DFT results

[HISS] Pb₂AlNbO₆ in Fm-3m: calculated band gap Eg = 4.21 eV
[DFT-PBEsol] Ta₂NbV₃C₃ in P3m1: Voigt–Reuss–Hill shear modulus = 103.3 GPa, Hill Young's modulus EH = 271.3 GPa, elastic stiffness constant C11 = 459.7 GPa, elastic stiffness constant C12 = 147.6 GPa, elastic stiffness constant C13 = 127.9 GPa, elastic stiffness constant C33 = 461.1 GPa
[PET-OMAD-S (machine-learned potential)] InGa₂Sb₃ in Cmc2₁: Voigt–Reuss–Hill shear modulus = 22.65 GPa, Hill Young's modulus EH = 58.26 GPa, highest zone-center phonon frequency of the computed cell = 210.2 cm⁻¹, VRH Poisson's ratio = 0.286, theoretical Vickers hardness (Hv, empirical model) = 3.421 GPa, speed of sound (longitudinal, polycrystalline) = 3.661 km s⁻¹
[DFT-r2SCAN] ZrPtSi in F-43m: cell volume per atom = 19.0 Å³ per atom; vs expt.: ZrPtSi (Pnma): volume 16.17 Å³/atom (295 K, diffraction)